- lithium magnesium hydride (LiMgH3) (R3c, rhombohedral): r²SCAN electronic permittivity 3.61, lowest optical vibration at Γ 204 cm⁻¹, highest vibration at Γ, with the longitudinal shift 1433 cm⁻¹, mean frequency of the polar vibrations 615 cm⁻¹
- CsAl2S3Br (C2): r²SCAN electronic permittivity 3.16
- LiCaScN2 (P3m1): r²SCAN electronic permittivity 5.53
- strontium actinium aluminum oxide (SrAcAlO4) (C2/m, monoclinic): r²SCAN electronic permittivity 3.86, lowest optical vibration at Γ 93 cm⁻¹, highest vibration at Γ, with the longitudinal shift 676 cm⁻¹, mean frequency of the polar vibrations 224 cm⁻¹
- thallium aluminum oxide (TlAlO2) (Fd-3m, cubic): r²SCAN electronic permittivity 4.87, lowest optical vibration at Γ -169 cm⁻¹, highest vibration at Γ, with the longitudinal shift 984 cm⁻¹
- CCaClNS (Pnma, orthorhombic): r²SCAN electronic permittivity 3.48
- C4CaCdN4Se4 (C2, monoclinic): r²SCAN electronic permittivity 3.59, lowest optical vibration at Γ 25 cm⁻¹, highest vibration at Γ, with the longitudinal shift 2188 cm⁻¹
- BLi3N2 (C2/c, monoclinic): r²SCAN electronic permittivity 3.62
- K2CuBi intermetallic (Cmcm, orthorhombic): r²SCAN electronic permittivity 7.00
- nickel gallium selenide (NiGa2Se4) (I4/m, tetragonal): r²SCAN electronic permittivity 9.13
- C2CdN2S2 (P21/c, monoclinic): r²SCAN electronic permittivity 3.75, lowest optical vibration at Γ 30 cm⁻¹, highest vibration at Γ, with the longitudinal shift 2117 cm⁻¹
- Ga2Se2Te (Cc, monoclinic): r²SCAN electronic permittivity 7.66, lowest optical vibration at Γ 46 cm⁻¹, highest vibration at Γ, with the longitudinal shift 289 cm⁻¹
- BaAu2O4 (I41/a): r²SCAN electronic permittivity 5.84, lowest optical vibration at Γ 88 cm⁻¹, highest vibration at Γ, with the longitudinal shift 669 cm⁻¹
- Li3La3W2O12 (P1): r²SCAN electronic permittivity 4.36, lowest optical vibration at Γ 64 cm⁻¹, highest vibration at Γ, with the longitudinal shift 813 cm⁻¹, mean frequency of the polar vibrations 163 cm⁻¹
- ramsdellite O2Ti: r²SCAN electronic permittivity 5.73, lowest optical vibration 58 cm⁻¹, highest vibration at Γ, with the longitudinal shift 864 cm⁻¹, largest principal refractive index 2.61, largest principal Born charge of Ti 7.04 e; vs experiment: O2Ti (P42/mnm): electronic permittivity 6.34 (average over crystal directions)
- magnesium gallium telluride (MgGa2Te4) (I-42m, tetragonal): r²SCAN electronic permittivity 7.90, lowest optical vibration at Γ 59 cm⁻¹, highest vibration at Γ, with the longitudinal shift 266 cm⁻¹